Within GGA-PBEsol, La₂NCl (R3̄m) is found to have a ρ × λ (directional average) of 33.16 10⁻¹⁶ Ω m², a bulk resistivity × MFP, basal plane of 23.81 10⁻¹⁶ Ω m², an isotropic Poisson ratio (VRH) of 0.280, a speed of sound (longitudinal, polycrystalline) of 4.582 km s⁻¹, a vt (polycrystal) of 2.531 km s⁻¹ and a ΘD (elastic) of 304.2 K.
rock-salt TaC was studied in MS2, where its cell volume per atom equals 11.0 Å3/atom. Experiment gives it a volume of 11.04 Å³/atom (diffraction).
Within GGA-PBEsol, BaSrScNbO₆ (Cm) (+1% (001) biaxial strain) is found to have a cell volume per atom of 13.5 Å3/atom.
W₂AlC (P6₃/mmc) (-1.5% (101̄0) biaxial strain) was studied in GGA-PBEsol, where its cell volume per atom equals 12.8 Å3/atom.
Within MS1, Rb₃AuI₂ (I4/mmm) is found to have a calculated energy band gap of 3.36 eV.
V₂MoFe (Fm3̄m) was studied in HSE06, where its density of electronic states g(E) within roughly 0.2 eV on either side of the Fermi level equals 0.239 states/eV per atom, its Hill shear modulus equals 127.0 GPa, its Hill Young's modulus EH equals 325.5 GPa, its C11 equals 494.7 GPa, its C12 equals 125.8 GPa and its C44 equals 98.48 GPa.
Ag₃As (Pmmn) was studied in r²SCAN, where its cell volume per atom equals 17.8 Å3/atom.
YSeF (C2/m) was studied in r²SCAN, where its cell parameter a equals 7.021 Å, its cell length b equals 4.054 Å, its length of lattice vector c equals 9.241 Å, its crystallographic density Dx equals 4.878 g/cm^3, its mean distance to the closest neighbouring atom equals 2.596 Å and its mean bond length at the Se site for 4-fold coordination equals 2.844 Å.
GaAl3N4 (P-43m) (+1.5% biaxial strain in the (001) plane) was studied in PET-MAD-S 1.6 (machine-learned potential), where its cell volume per atom equals 10.8 Å3/atom.
Within HSE06, Sc₂HfIr₂ (P3̄m1) is found to have a cell volume per atom of 19.7 Å3/atom.
Au₂In₂BiSb (P4̄m2) (under biaxial strain of +3% in the (001) plane, other dimensions fixed) was studied in GGA-PBEsol, where its density of electronic states g(E) within roughly 0.2 eV on either side of the Fermi level equals 0.384 states/eV per atom, its strain energy equals 22.24 meV atom⁻¹ and its average in-plane stress (tensile positive) equals 4.332 GPa.
MgTiN₂ (R3̄m) was studied in r²SCAN (remark: without LO-TO splitting), where its top zone-centre optical mode equals 697 cm⁻¹.
Within LDA, Cs₂Te₅ (C2/m) (remark: doubtful: the gap is so narrow that the bands may be crossed or inverted) is found to have a calculated energy band gap of 0.03 eV.
Within r²SCAN, CuBC₄N₄ (P4̄3m) is found to have a lowest zone-centre optic mode frequency (negative when imaginary) of 81.25 cm⁻¹.
ZrIn₂Ga (I4/mmm) was studied in PBEsol+SOC (remark: doubtful: it includes the strain energy of another functional's geometry), where its E_f equals -0.38 eV per atom.
Within r²SCAN+rVV10, RbCu₃S₂ (C2/m) is found to have an E_f of -0.61 eV per atom.